DFT results

When nickel germanate (space group Fd-3m) is calculated with HSE06 hybrid DFT, the calculated electronic band gap is 3.9 eV.
When a MoPd$_{7}$(112) slab (space group C2/m) is calculated with r2SCAN meta-GGA, the surface energy per unit area is 1.7 J/m².
We ran r2SCAN+rVV10 on HgP (space group R-3m) and found that its ρ is 8.35 g/cm^3 and its cohesive energy is 2.12 eV/atom.
We ran r2SCAN meta-GGA on Pt$_{3}$Cd$_{2}$ (space group I4/mmm) and found that its atomic volume is 17 Å³/atom.
When Ti$_{3}$Ga$_{2}$Al$_{3}$ (space group Pmmm) is calculated with r2SCAN meta-GGA, the r2SCAN λ⟨ω²⟩ with spin-orbit correction where applied is 179 meV² and the ω$_{ln}$ is 25.1 meV.
When Li$_{2}$Cr$_{2}$(PO$_{4}$)$_{3}$ (space group P-1) is calculated with r2SCAN+rVV10, the calculated electronic band gap is 0.0 eV.
We ran r2SCAN+rVV10 on tantalum diantimonide (space group C2/m) and found that its formation enthalpy is -0.2 eV/atom.
When copper(II) orthovanadate (space group P-1) is calculated with PBE0, the atomic volume is 13 Å³/atom. When Cu3V2O8 (P-1) is measured, the volume is 11.98 Å³/atom (diffraction).
When SrCu$_{3}$O$_{4}$ (space group Cmmm) is calculated with r2SCAN+U, at 300 K with vibrations, the atomic volume at 300 K with phonon contributions (r2SCAN+U) is 13.50 Å³/atom.
When ZnBeS$_{2}$ (space group I-42d) is calculated with r2SCAN meta-GGA, the r2SCAN Boltzmann-transport lattice thermal conductivity κ$_{l}$ along the best-conducting direction at 300 K is 21.27 W/(m K).
When BeSnAsP (space group I212121) is calculated with r2SCAN meta-GGA, the atomic volume is 21 Å³/atom.
When a SrNiSn$_{2}$(110) slab (space group Cmcm) (ISPIN = 1) is calculated with r2SCAN+rVV10, the work function Φ is 3.1 eV.
We ran r2SCAN meta-GGA on LiPtGe (space group P6$_{3}$/mmc) and found that its width of the hyperbolic energy window is 0.00 eV, its C* value in CIELAB colour space is 20, its CIELAB lightness is 90, its redness (a*) is -3, its yellowness (b*) is 20 and its minimum plasma frequency over polarization directions is 7.09 eV.
When B2 CaCd (space group Pm-3m) is calculated with r2SCAN+rVV10, the formation enthalpy is -0.4 eV/atom.
When MgAl$_{2}$SiN$_{4}$ (space group Pmn2$_{1}$) is calculated with Slack's formula on r2SCAN's elastic constants, the κ$_{L}$ (Slack, 300 K) is 28.1 W/(m K).
When the (10-13) surface of Ba2CaO3 (space group P-3m1) is calculated with r2SCAN meta-GGA, the surface energy per unit area is 0.6 J/m².